First-principles data

crystal	space group	case	functional	volume [Å^3/atom]	observed
InAlPAs	Pmm2	-	GGA-PBEsol	24.0	-
cubic BaPbO$_3$	-	-	AM05	15.6	BaPbO3 (C2/m): volume 15.47 Å³/atom (diffraction)
orthorhombic Mg$_3$CdCu$_4$O$_8$	Amm2	-	GGA-PBE	11.9	-
rhombohedral CuCrS$_2$	R3m	-	PW91	16.7	volume 16.35 Å³/atom (diffraction)
monoclinic NbVO$_5$	Cm	-1.2% biaxial strain in the (010) plane	MACE-MPA-0 (machine-learned potential)	13.5	-
cubic NbAl$_2$	Fm$\bar{3}$m	-	revTPSS	19.8	-
orthorhombic SnSi$_{11}$	C222	-	PET-OMat-S (machine-learned potential)	16.5	-
Ga3B3N5P	P3m1	-	r2SCAN+rVV10	9.8	-